Calculated properties

Experiment gives unstrained Ti2N (I41/amd) a volume of 12.58 Å³/atom (diffraction). When delta′-Ti2N (space group I41/amd) (-2% biaxial strain in the (100) plane) is calculated with GGA-PBEsol, the volume is 12 Å³/atom.

When monoclinic Cu5Sn intermetallic (space group #10) is calculated with LDA, the volume is 13 Å³/atom.

When rhombohedral RbAuICl (space group #160) is calculated with WC, the volume is 50 Å³/atom.

We ran HSE12s on CoBiS (space group Pmn21) and found that its volume is 18 Å³/atom.

When orthorhombic TiCu2Ir intermetallic (space group #25) is calculated with r²SCAN, the volume is 13 Å³/atom.

When monoclinic Ca2Os2Si2C (space group #12) is calculated with GGA-PBEsol, the volume is 17 Å³/atom.

When In3AlP3Sb (space group R3m) is calculated with PET-OMAD-S (machine-learned potential), the volume is 26 Å³/atom.

In the lab, TiSe (P63/mmc) shows a volume of 17.06 Å³/atom (diffraction). When TiSe (space group P-6m2) is calculated with r2SCAN+rVV10, the volume is 17 Å³/atom.

When monoclinic NaSr2AcTeSe3 (space group #6) is calculated with GGA-PBEsol, the volume is 31 Å³/atom.

We ran r²SCAN on tetragonal KSr2Ca3 intermetallic (space group #123) and found that its volume is 52 Å³/atom.

We ran GGA-PBEsol on triclinic MgIn2SeS3 (space group #1) (+2.4% uniaxial strain along [100]) and found that its volume is 26 Å³/atom.

We ran HSE on tetragonal strontium ruthenium zinc oxide (Sr2RuZnO6) (space group #87) and found that its volume is 12 Å³/atom.

We ran r²SCAN on ZrMg5 (space group P2/m) and found that its volume is 22 Å³/atom.

We ran AM05 on tetragonal Pt4Pd3In intermetallic (space group #139) and found that its volume is 15 Å³/atom.

When tetragonal silver cadmium selenide (Ag2CdSe4) (space group #88) (at 2 GPa) is calculated with HSEsol (remark: doubtful: the cell's symmetry or starting geometry may have kept it from a lower structure), the volume is 21 Å³/atom.

We ran LDA on orthorhombic barium calcium silver silicide (BaCaAg4Si4) (space group #65) and found that its volume is 19 Å³/atom.

When rhombohedral CdAl4Sb4Te (space group #160) is calculated with mBEEF, the volume is 30 Å³/atom.

We ran PET-MAD-S 1.6 (machine-learned potential) on MgCd3S3Se (space group P3m1) (-1.2% biaxial strain in the (0001) plane) and found that its volume is 25 Å³/atom.

When monoclinic GaAlSSe2 (space group #9) is calculated with PET-MAD-S 1.6 (machine-learned potential), the volume is 24 Å³/atom.

When SrSb (space group Immm) is calculated with vdW-DF3-opt2, the volume is 39 Å³/atom.

When LaIrRh (space group Imma) is calculated with MACE-MPA-0 (machine-learned potential), the volume is 19 Å³/atom.

When RbCuO2 (Cmcm) is measured, the volume is 19.50 Å³/atom (diffraction). When orthorhombic rubidium copper oxide (RbCuO2) (space group #63) is calculated with PET-OMAD-S (machine-learned potential), the volume is 19 Å³/atom.

When tetragonal Au2Ni4In2BC (space group #139) is calculated with GGA-PBEsol, the volume is 13 Å³/atom.

When tetragonal CuIn3Sb2Te2 (space group #115) (-1% uniaxial strain along [100]) is calculated with PET-OMAD-S (machine-learned potential), the volume is 32 Å³/atom.

When RbHSe (space group P-1) is calculated with AM05, the volume is 30 Å³/atom.

We ran PET-OMat-S (machine-learned potential) on Al8As3N5 (space group I-4m2) and found that its volume is 15 Å³/atom.

We ran GGA-PBEsol on Na8Se3S (space group Pm-3m) and found that its volume is 25 Å³/atom.

We ran r²SCAN on hexagonal Ti2NSb (space group #194) and found that its volume is 15 Å³/atom.

We ran LDA on rucklidgeite (PbBi2Te4) and found that its volume is 33 Å³/atom.

We ran PET-OMAD-S (machine-learned potential) on hexagonal vanadium cobalt germanide (VCoGe) (space group #194) and found that its volume is 12 Å³/atom.

When Ta2C (P-3m1) is measured, the volume is 13.77 Å³/atom (293 K, diffraction). We ran PET-OMAD-S (machine-learned potential) on rhombohedral ditantalum carbide (space group #166) and found that its volume is 14 Å³/atom.

When rhombohedral Pb3PtS7Te (space group #160) is calculated with MACE-MPA-0 (machine-learned potential), the volume is 28 Å³/atom.